With optB86b-vdW, we obtain for CaLaY2Te4 (Cmmm) a DOS within ~0.4 eV of EF of 0.595 states/eV per atom. With r²SCAN, we obtain for HfNbCoGe2 (C2/m) (+2% (001) biaxial strain) a maximum distance from Ge to its first-shell neighbors of 2.929 Å and a strain perpendicular to the (001) plane of -1.744 %. Calculations on In5AlP5Sb (P3m1) (+1% [1-100] uniaxial strain) with PET-OMat-S (machine-learned potential) yield an E_strained − E_unstrained of 0.619 meV per atom and a uniaxial stress (tension positive) of 0.727 GPa. With r²SCAN, we obtain for Na4Si3Ge (Pmm2) (+0.5% biaxial strain in the (010) plane) a mean atomic volume of 24.1 Å^3/atom. Calculations on Y3Ru2Zn4 (C2/m) with HSE yield a calculated energy gap of 0.00 eV. Calculations on C14H18Br2At2N2 (P-1) with HSE yield a calculated energy gap of 3.54 eV. With CHGNet 0.3.0 (machine-learned potential), we obtain for ordered Hg0.2Mg0.8S (I-4) (+4.5% [110] uniaxial strain) an E_strained − E_unstrained of 2.840 meV per atom and a uniaxial stress (tension positive) of 0.906 GPa. With PET-OMat-S (machine-learned potential), we obtain for Lu2S3 (Pnma) (-2% [001] uniaxial strain) an E_strained − E_unstrained of 1.947 meV per atom and a uniaxial stress (tension positive) of -1.554 GPa. With GGA-PBEsol, we obtain for antifluorite Mg2Ge a mean atomic volume of 21.4 Å^3/atom. Calculations on C6H6F8O6 (C2/c) (at 1 GPa) with rVV10 (remark: doubtful) yield a directional harmonic mean hole mass ⟨1/mh*⟩⁻¹ of 2.334 m₀. Calculations on ordered Sn2ZnSe2.5Te0.5 (P3m1) (using the Hg4Zn2Se5Te cell parameters) with GGA-PBEsol yield a calculated energy gap of 0.00 eV. With r²SCAN, we obtain for CrNi6Sb (P4/mmm) (-1.6% [110] uniaxial strain) a net spin moment of 0.35 μB per atom. Calculations on C6H16O14 (P-1) with rVV10 yield a directional harmonic mean hole mass ⟨1/mh*⟩⁻¹ of 1.851 m₀. Calculations on ZnO (P3m1) (+1.2% [11-20] uniaxial strain) with GGA-PBEsol yield a mean atomic volume of 11.9 Å^3/atom. In experiments on unstrained ZnO (P63mc), the volume is 11.90 Å³/atom (298 K, diffraction). With r²SCAN, we obtain for Y3CuSe6 (P-1) a mean atomic volume of 25.3 Å^3/atom. Calculations on LaMnNP (P4/nmm) (moments aligned ferromagnetically) with r²SCAN (remark: doubtful) yield a mean atomic volume of 14.9 Å^3/atom. With SevenNet-0 (machine-learned potential), we obtain for ordered Sn0.5Si0.25Ge0.25O2 (Pmma) a formation energy of -1.83 eV atom⁻¹. Calculations on Cr4Mg2CAs (P-3m1) with HSE yield a DOS within ~0.2 eV of EF of 0.370 states/eV per atom, a near-EF spin polarization of 7.17 % and a maximum local spin moment of 3.987 μB. With GGA-PBEsol, we obtain for Hf3Sn (Pm-3n) a νH of 0.336, an isotropic aggregate VP of 3.693 km s⁻¹, a speed of sound (shear waves, polycrystal) of 1.835 km s⁻¹ and an elastic Debye temperature θD of 222.2 K. Calculations on Mg3LiCu2 (P4/mmm) with MN12-SX yield a calculated energy gap of 0.00 eV. With SevenNet-0+D3(BJ) (machine-learned potential), we obtain for C7H9NO2S (P1) (+1.5% (100) biaxial strain) an E_strained − E_unstrained of 0.390 meV per atom and an average in-plane normal stress (+ tensile, − compressive) of 0.402 GPa. Calculations on KBaAs (P-62m) with SevenNet-0 (machine-learned potential) yield a bulk modulus B of 23 GPa. With MACE-MPA-0 (machine-learned potential), we obtain for Pd8Cd (I4/mmm) an elastic stiffness coefficient c44 of 72.33 GPa, a νH of 0.350, an isotropic aggregate VP of 4.197 km s⁻¹, a speed of sound (shear waves, polycrystal) of 2.014 km s⁻¹ and an elastic Debye temperature θD of 267.9 K. With GGA-PBEsol, we obtain for Al4MnCu (P4/mmm) (using the Ti4MnCu cell parameters) a DOS within ~0.2 eV of EF of 0.628 states/eV per atom, a near-EF spin polarization of -31.15 % and a maximum local spin moment of 1.616 μB. Calculations on CdGa2O4 (P-42m) with HSE yield a mean atomic volume of 14.2 Å^3/atom. With r²SCAN, we obtain for MgTaCo4Ga2 (P4/mmm) (+0.75% [110] uniaxial strain) a calculated energy gap of 0.00 eV. Calculations on SrCaN4 (C2) (at 6 GPa) with r²SCAN yield a DOS within ~0.2 eV of EF of 0.403 states/eV per atom. Calculations on Ni2AuCuIn2 (P-6m2) with HSE yield a calculated energy gap of 0.00 eV. Calculations on Hf2O (P42/mnm) with PET-MAD-S 1.6 (machine-learned potential) yield a mean atomic volume of 15.4 Å^3/atom. With r²SCAN+D3(BJ), we obtain for 6R-TaSe2 (pressure: 1.5 GPa) a ΔV/V of -3.254 %. Calculations on Rb3RhO4 (I4/mmm) with r²SCAN yield a mean atomic volume of 19.6 Å^3/atom. With HLE16, we obtain for CdMoF6 (R-3) a net spin moment of 0.25 μB per atom.